First-principles data

tetragonal NbRuBi [I4/mmm, #139]
functional: r2SCAN+rVV10
remark: the magnetic order is undecided
magnetic moment per atom: 0.00 μB per atom

ScNi3 [R-3m]
functional: r2SCAN
magnetic moment per atom: 0.17 μB per atom

hexagonal Sr3GeO5 [P6_3mc, #186]
functional: r2SCAN
magnetic moment per atom: 0.00 μB per atom

GdI2 [P2/c]
functional: r2SCAN+rVV10
magnetic moment per atom: 0.00 μB per atom
experiment: GdI2 (P63/mmc): saturation moment per atom 2.443 μB (powder, magnetisation)